Computed values

crystal & space group & case & method & remark & result & lab value \\
\hline
MnBiAsO$_5$ & P$\bar{1}$ & - & PBEsol+DMFT & - & largest lasting moment of a d shell in the paramagnet 4.851 μB; largest instantaneous moment of a d shell 4.866 μB & - \\
Ba4Ga2O & P21/m & neutral Ga interstitial, 28-atom cell & DFT-PBEsol & - & density of states within about 0.4 eV of the Fermi level 0.693 states/eV per atom & - \\
YRh$_2$B$_2$C & I4/mmm & (100) face, d$_{slab}$ = 5.6 Å & SCAN+rVV10 & doubtful: it includes the strain energy of another functional's geometry & surface energy 2.35 J/m² & - \\
LaPdGeN & P4/nmm & - & r²SCAN+SOC & - & density of states within about 0.2 eV of the Fermi level 0.395 states/eV per atom & - \\
Sr$_2$Pd$_5$P$_2$ & P4/mmm & neutral Sr vacancy (V$_\text{Sr}$) (16-fold site), 36-atom supercell, elemental reference states & DFT (r2SCAN) & doubtful & defect formation energy 3.57 eV & - \\
Hf$_4$AlP & I422 & (100) face, d$_{slab}$ = 13.1 Å & MS1 & - & density of states within about 0.2 eV of the Fermi level 0.548 states/eV per atom & - \\
LiTiIrSi & F$\bar{4}$3m & neutral Li vacancy (V$_\text{Li}$), 64-atom supercell, elemental reference states & PET-OMat-S (machine-learned potential) & - & defect formation energy 0.58 eV & - \\
Zn3BN3 & P4/mmm & - & DFT (LDA) & - & density of states within about 0.4 eV of the Fermi level 0.061 states/eV per atom & - \\
Al$_2$NP & P3m1 & Sn at the P position (Sn$_\text{P}$) (site 2 of 2), 1-in-8 replacement & hybrid DFT (HSE06) & doubtful & net spin moment of the cell 1 μB & - \\
ScAuGa & P6$_3$/mmc & (11$\bar{2}$0) face, d$_{slab}$ = 6.6 Å & DFT-PBEsol & - & surface energy 1.64 J/m² & - \\
HoSI & Pmmn & - & rVV10 & - & lattice constant a 4.237 Å; lattice constant b 5.402 Å; lattice constant c 8.829 Å; density 5.323 g/cm³; mean spacing of the layers 8.829 Å & a = 4.151 Å (single crystal, single-crystal X-ray diffraction, on the paper's own axes) \\
CsCo3O6 & C2/m & neutral Co vacancy (site 2 of 2), 30-atom cell & DFT (LDA) & - & density of states within about 0.4 eV of the Fermi level 0.820 states/eV per atom & - \\
Ta3Al2C & P4132 & - & hybrid DFT (HSE06) & doubtful: it includes the strain energy of another functional's geometry & energy of formation -0.58 eV per atom & - \\
MoZnInF$_6$ & P312 & neutral F vacancy (V$_\text{F}$), 27-atom supercell, elemental reference states & DFT-PBEsol & - & defect formation energy 5.04 eV & - \\
Na$_3$LiWO$_5$ & P$\bar{1}$ & - & hybrid DFT (HSE06) & - & volume 11.5 Å³ per atom & - \\
KScSe$_2$ & - & (11$\bar{2}$0) surface slab, film thickness ~14 Å, plane indexed on the ordered lattice & hybrid DFT (HSE06) & - & ionization potential 4.90 eV & - \\